With PET-MAD-S 1.6 (machine-learned potential), we obtain for silicon(IV) oxide (space group P6_522) (+1.5% uniaxial strain along [0001]) an average volume per atom of 18.1 Å³ per atom. When unstrained SiO2 (P3221) is measured, the volume is 12.56 Å³/atom (298 K, diffraction).

Calculations on Cd3SSeTe (space group P3m1) (-1.5% biaxial strain in the (0001) plane) with Stillinger-Weber (force field) yield an average volume per atom of 28.0 Å³ per atom.